DFT results

r²SCAN run on monoclinic MoTiN₂ [P2₁/m] finished: theoretical density = 7.30 g/cc, energy above the convex hull of competing phases = 128 meV per atom, energy of cohesion = 6.09 eV/atom, DOS at EF = 0.47 per eV per atom
DFT-LDA run on rhombohedral Pd₂Y₃ [R3̄] finished: average volume per atom = 22.8 Å^3/atom
r²SCAN run on trigonal Hf₆CO [P3̄1c] finished: electrical resistivity at 300 K = 60.9 micro-ohm cm
strained cells' levels (r2SCAN, without spin-orbit coupling) run on AgPN2 [I-42d], temperature: 900, bands: hse06, carriers: holes, doping: 19 finished: deformation potential constant for holes = 1.8 eV
r2SCAN+rVV10 run on cubic TiCa₆O₈ [Fm3̄m] finished: bulk modulus = 118 GPa
r2SCAN+rVV10 run on orthorhombic Ce₂K₂S₅ [Cmce] finished: E_f = -1.90 eV/atom
an index that was given by hand run on monoclinic Cu₃AsSe₃S [Cm], gap: HSE06, wavelength: 193, period: 100, width: 30, height: 150 (remark: with an index that was given by hand) finished: extinction ratio of the wire grid at 193 nm = 23.4 dB, WGP transmission T (λ = 193 nm) = 31 %, film RI at 193 nm = 1.95, extinction coefficient κ of the film at a wavelength of 193 nm = 2.30
r²SCAN run on tetragonal ZnRh₄Si₂ [P4/mmm] finished: r2SCAN-calculated λ × mean-squared phonon energy = 106 meV², α²F-weighted log-average phonon energy from r2SCAN = 19.2 meV
r²SCAN run on orthorhombic Mo₃Nb [Immm], (121) surface finished: E_surf = 3.19 J/m²
Boltzmann equation in PET-MAD, on a structure that the potential relaxed and DFT didn't run on cubic ZrSr₆O₈ [Fm3̄m], temperature: 600 finished: κC/(κP + κC) at 600 K (phonon BTE, ML potential) = 19.68 %, relative contribution of four-phonon processes to the scattering of heat-carrying modes at 600 K, from the Boltzmann transport equation with a machine-learned potential = 8.4 %, Λ50 at 600 K (phonon BTE, MLIP) = 12.4 nm, phonon thermal conductivity along a at 600 K from the BTE with MLIP force constants = 2.45 W m-1 K-1, lattice contribution to the thermal conductivity along b at 600 K (Boltzmann transport, ML interatomic potential) = 2.45 W m-1 K-1, phonon thermal conductivity along the c axis at 600 K from the BTE with an ML potential = 2.45 W m-1 K-1
r²SCAN run on AgSbTe [Pnma], (201) surface finished: E_surf = 0.27 J/m²
HSEsol run on tetragonal Al₂SiTe [I4̄2d] finished: computed bandgap = 1.49 eV
r2SCAN, from the elastic constants run on spinel In₂CdO₄ finished: vL (polycrystal) = 5.52 km s⁻¹, polycrystalline transverse sound velocity = 2.62 km s⁻¹, θD from the elastic constants Cij = 363 K
perturbation theory (r2SCAN) run on MgCd2O3 [P-3m1], temperature: 300, bands: hse06, carriers: holes, doping: 19 finished: ε∞ (AMSET input) = 4.7
r²SCAN run on Hf4S [P2/c] finished: theoretical density = 11.72 g/cc, energy above the convex hull of competing phases = 77 meV per atom, energy of cohesion = 6.31 eV/atom, DOS at EF = 0.52 per eV per atom
r²SCAN run on zincblende CdS (remark: without LO-TO splitting) finished: highest Γ-point phonon frequency = 229 cm-1; vs lab value: CdS (F-43m): highest zone-centre phonon 246 cm⁻¹ (film, 4.1 nm, 100 K, in situ resonant Raman)
r²SCAN run on orthorhombic AlCuNb [Amm2] finished: electrical resistivity of a square nanowire 8 nm wide at room temperature (r2SCAN, with any SOC correction) = 62.4 micro-ohm cm, electron Drude lifetime τD at room temperature from r2SCAN, with spin–orbit correction if any = 16.1 fs, ρph(77 K) from Ziman's formula (r2SCAN, with any SOC correction) = 5.10 micro-ohm cm, unscreened plasma frequency (r2SCAN, spin-orbit corrected where applicable) = 2.74 eV, r2SCAN phonon-limited temperature coefficient of resistivity α at room temperature with any correction for spin-orbit coupling = 0.377 % per K, ρ_max/ρ_min over crystal directions = 1.13
r²SCAN run on monoclinic UMgPb₂O₆ [P2₁/c] finished: E_f = -2.42 eV/atom
G₀W₀@r2SCAN (with r2SCAN's spin-orbit coupling added) run on tetragonal HfSrN₂ [P4/nmm] finished: minimum vertical band gap from one-shot GW with spin-orbit coupling = 2.79 eV, computed direct QP gap minus fundamental QP gap (G_0W_0, SOC included) = 0.00 eV
r²SCAN run on tetragonal BeZnTe₂ [I4̄2d] finished: net magnetization = 0.00 μ_B/atom
r2SCAN+rVV10 run on tetragonal ZnErAsO [P4/nmm] finished: theoretical density = 8.13 g/cc, energy above the convex hull of competing phases = -31 meV per atom
r²SCAN run on monoclinic Hf₄BN₃ [C2/m], (311̄) surface finished: work function φ = 2.80 eV
r2SCANh run on rhombohedral OsKF₆ [R3̄] finished: average volume per atom = 14.6 Å^3/atom; vs lab value: volume 15.14 Å³/atom (diffraction)
r2SCANh, of the electrons alone, at long wavelengths run on orthorhombic Li₃AsO₄ [Pmn2₁] finished: optical anisotropy Δn = 0.019, real part of the refractive index = 1.614
HSE run on Cr2SiO4 [Fddd] finished: average volume per atom = 11.1 Å^3/atom; vs lab value: volume 10.89 Å³/atom (diffraction)
r²SCAN run on orthorhombic ScCuBaSe₃ [Cmcm] finished: net magnetization = 0.00 μ_B/atom
r²SCAN run on monoclinic LiGe₃SbTe₅ [Cm] finished: computed minimum direct band gap = 0.76 eV
HSE run on ZnBe3Se4 [R3m] finished: net magnetization = 0.00 μ_B/atom
r2SCAN+rVV10 run on rhombohedral InCdSbS [R3m] finished: E_f = -0.42 eV/atom
r²SCAN run on rhombohedral ZrSc₃O [R3m] finished: E_f = -1.24 eV/atom
r²SCAN run on orthorhombic AlU [Pmma] finished: net magnetization = 0.00 μ_B/atom
HSE run on monoclinic Ga₂SrAs₂ [P2/m] finished: computed minimum direct band gap = 0.83 eV